trigonal Ga6Al2TeSe7 (space group P3m1, No. 156); SevenNet-l3i5+D3(BJ) (machine-learned potential); elastic modulus C44: 6.22 GPa; νH: 0.299
tetragonal CdSc2O4 (space group I-4, No. 82); SevenNet-l3i5 (machine-learned potential); elastic modulus C44: 26.78 GPa; νH: 0.378
GaBP2 (space group P-4m2); PET-OMAD-S (machine-learned potential); elastic modulus C44: 86.78 GPa; νH: 0.244; empirical-model Hv: 10.69 GPa; polycrystalline longitudinal sound velocity: 7.381 km/s; isotropic aggregate VS: 4.295 km/s; θD from the mean sound velocity: 570.0 K
rhombohedral TaCoAl10 (space group R-3, No. 148); PET-OMat-S (machine-learned potential); elastic modulus C44: 58.81 GPa
rhombohedral Sn2Se3S (space group R-3m, No. 166); MACE-MPA-0 (machine-learned potential); elastic modulus C44: 17.50 GPa; νH: 0.257; polycrystalline longitudinal sound velocity: 3.431 km/s; isotropic aggregate VS: 1.963 km/s; θD from the mean sound velocity: 216.6 K
tetragonal In2PAs (space group P-4m2, No. 115); DFT (LDA) (remark: doubtful); elastic modulus C44: 38.28 GPa; νH: 0.299; empirical-model Hv: 4.370 GPa; polycrystalline longitudinal sound velocity: 4.362 km/s; isotropic aggregate VS: 2.335 km/s; θD from the mean sound velocity: 261.3 K
Mg2SnGeO6 (space group R3); rigid-ion Morse (force field); elastic modulus C44: 57.74 GPa; νH: 0.294; polycrystalline longitudinal sound velocity: 7.188 km/s; isotropic aggregate VS: 3.884 km/s; θD from the mean sound velocity: 586.5 K
cubic cesium lead bromide; PBEsol+D3; elastic modulus C44: 6.41 GPa; νH: 0.304; polycrystalline longitudinal sound velocity: 2.920 km/s; isotropic aggregate VS: 1.550 km/s; θD from the mean sound velocity: 151.8 K [expt.: C44 2.45 GPa (at 420 K, by inelastic neutron scattering, on a single crystal)]